Computed values

Task: estimate the DFT-PBEsol result for MgO (space group F-43m) (remark: without LO-TO splitting).
Answer: highest Γ-point phonon frequency 500 cm⁻¹
As measured, MgO (rocksalt, Fm-3m) has a highest zone-centre phonon of 396.5 cm⁻¹ (single crystal, 295 K, infrared reflectance).